NaTlO2(101) (space group I4_1/amd) (film 4.3 angstroms in thickness) was studied in r2SCAN, where its surface energy equals 0.54 J/m².

HfS(100) (space group I4_1md) (film 11.8 angstroms in thickness) was studied in LDA, where its electron affinity equals 4.12 eV.

RbLiCdSe2 (space group I-4m2) was studied in PBEsol, where its shear modulus (Hill average) equals 13.24 GPa, its Young's modulus (Hill average) equals 33.63 GPa, its elastic constant C11 equals 57.31 GPa, its elastic constant C12 equals 9.03 GPa, its elastic constant C13 equals 12.75 GPa and its elastic constant C33 equals 38.09 GPa.

Within r2SCAN+D3(BJ)-ATM, a P-on-Se substitution (site 4 of 5) in Hf2Zr2S3Se5 (space group P1) (sublattice concentration 1/10) (remark: doubtful: it includes the strain energy of another functional's geometry) is found to have a substitution energy of 2.25 eV.

Within r2SCAN, Zn substituting for Fe in L10 FePt (space group P4/mmm) (25% Zn) is found to have a lattice constant a of 2.783 Å, a lattice constant c of 3.628 Å, a mean distance from the doped site to its 12 nearest neighbours of 2.712 Å and a change in volume per atom of 0.962 %.

Within rVV10, the neutral Cu interstitial in WOI3 (space group P4_2/mnm) (periodic cell with 40 atoms) is found to have a largest spin moment on one atom of 0.535 μB.

Within r2SCAN+D3(BJ), an As-on-Se substitution (site 2 of 3) in NiV2Se6 (space group C2/m) (sublattice concentration 1/18) is found to have a lattice constant a of 12.34 Å, a lattice constant b of 3.193 Å, a lattice constant c of 10.02 Å, a mean distance from the doped site to its 3 nearest neighbours of 2.444 Å and a change in volume per atom of -0.851 %.

Within r2SCAN, a C-on-N substitution (next to 2 Mg and 2 Ta) in MgTa2N4 (space group Cmcm) (sublattice concentration 1/24) is found to have a lattice constant a of 3.012 Å, a lattice constant b of 9.916 Å, a lattice constant c of 10.49 Å, a mean distance from the doped site to its 4 nearest neighbours of 2.151 Å and a change in volume per atom of 0.778 %.

Within BEEF-vdW, the (110) surface of VSn (space group I4/mmm) (9.0 Å film) (remark: doubtful: it includes the strain energy of another functional's geometry) is found to have a surface energy of 1.21 J/m².

The (10-10) surface of Hf6GaP2 (space group P-62m) (18.5 Å film) was studied in SOGGA, where its work function equals 3.72 eV.

Sr2LuNbO6(010) (space group P2_1/c) (film 5.8 angstroms in thickness) was studied in HISS, where its ionization potential equals 6.29 eV.

Ti3In(110) (space group Fm-3m) (film 4.6 angstroms in thickness) was studied in r2SCAN (remark: doubtful: the cells may differ in a second way, such as a distortion that only some of them made, so their differences needn't come from the stated change), where its density of states within about 0.2 eV of the Fermi level equals 0.967 states/eV per atom, its spin polarisation near the Fermi level equals 20.37 % and its largest spin moment on one atom equals 1.131 μB.

Within HSE06, a Sn-on-Cu substitution in AgCu2PS4 (space group Pmn2_1) (sublattice concentration 1/8) is found to have a calculated gap between filled and empty levels of 0.739 eV, a net spin moment of the cell of 1 μB and a largest spin moment on one atom of 0.205 μB.

Within PET-OMat-S (machine-learned potential), TaWCo4 (space group P6_3mc) is found to have an energy of formation of -0.10 eV per atom.

Within r2SCAN+SOC, Zr8Au(110) (space group I4/mmm) (film 13.5 angstroms in thickness) is found to have a surface energy of 1.76 J/m².

Within r2SCAN, GaPbIO6 (space group P312) is found to have a volume of 13.9 Å³ per atom.

A neutral Pd vacancy in Pd2InO4 (space group I41/a) (28-atom cell, from the pure elements) was studied in PBEsol, where its defect formation energy equals 3.91 eV.

SrFe2NAs(100) (space group Cmcm) (film 3.9 angstroms in thickness) was studied in HSE06 (remark: doubtful: it includes the strain energy of another functional's geometry), where its surface energy equals 1.12 J/m².

Ti4Co5Ag (space group P4/mmm) was studied in PBEsol, where its density of states within about 0.2 eV of the Fermi level equals 0.806 states/eV per atom, its shear modulus (Hill average) equals 56.68 GPa, its Young's modulus (Hill average) equals 154.3 GPa, its elastic constant C11 equals 237.6 GPa, its elastic constant C12 equals 191.8 GPa and its elastic constant C13 equals 134.7 GPa.

Within HSE06, a neutral Al-on-Ru antisite defect in RuPt4Cu2Al (space group P4/mmm) (periodic cell with 32 atoms) is found to have a density of states within about 0.4 eV of the Fermi level of 0.489 states/eV per atom.

Within PBEsol, MnNi3S4 (space group P-43m) is found to have a density of states within about 0.4 eV of the Fermi level of 0.574 states/eV per atom.

Within HSE06, Y2Ta2C3(001) (space group C2/m) (film 10.9 angstroms in thickness) is found to have a calculated band gap of 0.00 eV.

A Ga-on-Mo substitution in TaMoSi2C4 (space group P3m1) (sublattice concentration 1/4) was studied in SOGGA, where its substitution energy equals 0.56 eV.

Within PET-OMat-S+D3(BJ) (machine-learned potential), As2Te2S (space group C2/m) is found to have a volume of 25.0 Å³ per atom.

Within r2SCAN, a neutral Al-on-Ir antisite defect in LaIr2Al3 (space group Cmcm) (vs. pure elements, 24 atoms/cell) is found to have a defect formation energy of 1.58 eV.

Within r2SCAN, TaNbN2(11-20) (space group P-6m2) (film 8.8 angstroms in thickness) is found to have a density of states within about 0.2 eV of the Fermi level of 0.509 states/eV per atom.

Within r2SCAN, Ni2CuAl2 (space group P3m1) is found to have a volume of 13.1 Å³ per atom.

Within PET-OMAD-S+D3(BJ) (machine-learned potential), InSb3Se2Te4 (space group Pm) is found to have a shear modulus (Hill average) of 22.22 GPa, a Young's modulus (Hill average) of 57.99 GPa, a highest zone-centre vibration of the computed cell of 180.4 cm⁻¹ and a Poisson's ratio (Hill average) of 0.305.

Sc substituting for Hf (13-fold site) in Hf5Te4 (space group I4/m) (1 in 15) was studied in r2SCAN+rVV10+SOC (remark: doubtful: it includes the strain energy of another functional's geometry), where its substitution energy equals -0.63 eV.

Within MS-PBEl, W substituting for Ti (site 1 of 2) in D024 TiPt3 (space group P63/mmc) (1 in 8) (remark: doubtful: it includes the strain energy of another functional's geometry) is found to have a substitution energy of 2.92 eV.

Within HSE06, CsAgSe4(010) (space group P2_12_12_1) (film 8.9 angstroms in thickness) (remark: doubtful: the cell's symmetry or starting geometry may have kept it from a lower structure) is found to have a calculated band gap of 0.97 eV. As measured, bulk CsAgSe4 (P212121) has a band gap of 1.63 eV (optical diffuse reflectance).

A Pd-on-Au substitution in LaAuBi (space group P6_3/mmc) (sublattice concentration 1/12) was studied in r2SCAN, where its substitution energy equals -0.11 eV.